Computed values

At the PET-MAD-S 1.6 (machine-learned potential) level, InGaB2P2Sb2 [P3m1] (1 + 1 superlattice) shows a shear modulus (Hill average) of 49.39 GPa, a Young's modulus (Hill average) of 123.5 GPa, an elastic constant C11 of 159.5 GPa, an elastic constant C12 of 49.49 GPa, an elastic constant C13 of 27.98 GPa and an elastic constant C33 of 213.5 GPa.

At the PET-MAD-S 1.6 (machine-learned potential) level, CdHgSSe [P2221] (1 + 1 superlattice) shows a volume of 27.5 Å³ per atom.

At the LDA level, PdPtAu2 [P-6m2] (1 + 1 superlattice) shows a density of 18.51 g/cm³, a mean distance to the nearest neighbour of 2.770 Å, a lattice constant a of 2.770 Å, a lattice constant c of 9.389 Å, a mean distance from Pt to its 12 nearest neighbours of 2.820 Å and a mean distance from Pd to its 12 nearest neighbours of 2.790 Å.

According to rev-vdW-DF2, Hf$_2$S$_2$TeSe [Cm] ((1+1) SL) has a density of states within about 0.4 eV of the Fermi level of 0.153 states/eV per atom.

At the GGA-PBEsol level, HgZnSeTe [Pmm2] shows a calculated band gap of 0.00 eV.

At the LDA level, Zn$_2$GeSe$_2$S$_2$ [Fmm2] ((1+1) SL) shows a density of 4.739 g/cm³, a mean distance to the nearest neighbour of 2.285 Å, a lattice constant a of 7.553 Å, a lattice constant b of 7.771 Å, a lattice constant c of 10.16 Å and a mean distance from S to its 3 nearest neighbours of 2.276 Å.

At the GGA-PBE level, CsKPtC$_2$ [P2/c] ((2+2) SL) (remark: doubtful: it includes the strain energy of another functional's geometry) shows a formation energy of -0.15 eV per atom.

At the RPBE level, ScGaAlBP$_4$ [P1] ((2+2) SL) shows a hole mass (harmonic mean over directions) of 0.779 m_e.

According to GGA-PBE, Ru$_2$IrNi [I4/mmm] has a formation energy of 0.08 eV per atom.

According to GGA-PBE, BaAgBi [P6$_3$/mmc] has an elastic constant C44 of 19.15 GPa, a Poisson's ratio (Hill average) of 0.239, a longitudinal speed of sound in a polycrystal of 2.922 km/s, a transverse speed of sound in a polycrystal of 1.712 km/s and an elastic Debye temperature of 173.9 K. As measured, BaAgBi (P63/mmc) has a Debye temperature of 173 K (single crystal, calorimetric, low-temperature Cp/T fit with T^3 and T^5 terms).

According to MACE-MPA-0 (machine-learned potential), FeCoPt2Pd2Ni2 [Pmmm] (1 + 1 superlattice) has a bulk modulus of 198 GPa.

At the SevenNet-0 (machine-learned potential) level, LiAgGa$_2$O$_4$ [P3m1] ((1+1) SL) shows a shear modulus (Hill average) of 23.06 GPa, a Young's modulus (Hill average) of 63.75 GPa, an elastic constant C11 of 135.9 GPa, an elastic constant C12 of 78.48 GPa, an elastic constant C13 of 59.67 GPa and an elastic constant C33 of 145.0 GPa.

At the SCAN level, ScInB$_2$N$_4$ [P3m1] ((1+1) SL) shows a calculated band gap of 1.57 eV.

At the MS2 level, Zr2Ta2Si3Ge [Pm] (remark: doubtful: it includes the strain energy of another functional's geometry) shows a formation energy of -0.32 eV per atom.

According to PET-OMat-S (machine-learned potential), FeCoB$_2$ [Pmn2$_1$] has a volume of 7.9 Å³ per atom.

At the GGA-PBEsol level, Al2B2N2AsP [P3m1] (2 + 2 superlattice) shows a volume of 11.9 Å³ per atom.

At the AM05 level, 1T-NiTe2 [P-3m1] shows a calculated band gap of 0.00 eV. Measurements on NiTe2 (P-3m1) find a band gap of 0 eV (a metal, no gap).

According to GGA-PBEsol, TaNbW$_2$Ge$_2$Si$_6$ [Pm] ((1+1) SL) has a formation energy of -0.41 eV per atom.

At the LDA level, a freestanding sheet of SbNbC$_2$ (remark: doubtful) shows an ionization energy of 6.09 eV.

According to LDA, a sheet of Sb2Se2Te (remark: doubtful) has an ionization energy of 5.19 eV.

According to PET-OMat-S (machine-learned potential), Co$_2$PdPtNi$_4$ [P2/m] ((1+1) SL) has a volume of 12.1 Å³ per atom.

According to GGA-PBE, ordered CdTe$_{0.5}$Se$_{0.5}$ [P4/mmm] ((3+3) SL) has a volume of 26.3 Å³ per atom.

At the GGA-PBEsol level, TiSnO$_4$ [Pmma] ((2+2) SL) shows a calculated band gap of 2.11 eV.

At the GGA-PBE level, InGa$_2$N$_3$ [Imm2] shows a volume of 13.1 Å³ per atom.

According to MACE-MPA-0 (machine-learned potential), MgCd$_3$Se$_2$S$_2$ [Cmm2] ((1+1) SL) has a shear modulus (Hill average) of 14.79 GPa, a Young's modulus (Hill average) of 40.04 GPa and a highest zone-centre vibration of the computed cell of 291.5 cm⁻¹.

According to HSE03, a freestanding sheet of SnSiCS has a calculated band gap of 1.09 eV.

At the GGA-PBEsol level, PdPb4 [Ccce] shows a volume of 26.9 Å³ per atom.

According to GGA-PBEsol, CuNiMnIn [P4/nmm] ((1+1) SL) has a density of states within about 0.4 eV of the Fermi level of 0.561 states/eV per atom, a spin polarisation near the Fermi level of -28.65 % and a largest spin moment on one atom of 3.482 μB.

At the GGA-PBE level, FeRuCo3Ni3 [Pmm2] (2 + 2 superlattice) shows a mean distance from Ru to its 12 nearest neighbours of 2.543 Å.

At the PBE+D3(BJ) level, a freestanding sheet of YCl (bilayer, one layer rotated by 180°, Cl directly above Y) shows a binding energy of the two layers of 0.230 J/m².

According to r²SCAN, ordered AlAs$_{0.5}$P$_{0.5}$ [R3m] ((1+1) SL) has a shear modulus (Hill average) of 48.35 GPa, a Young's modulus (Hill average) of 121.6 GPa, a Poisson's ratio (Hill average) of 0.257, a Vickers hardness (empirical estimate) of 7.301 GPa, a longitudinal speed of sound in a polycrystal of 6.943 km/s and a transverse speed of sound in a polycrystal of 3.970 km/s.

According to GGA-PBE, YNbN2S [P-6m2] has a calculated band gap of 0.20 eV.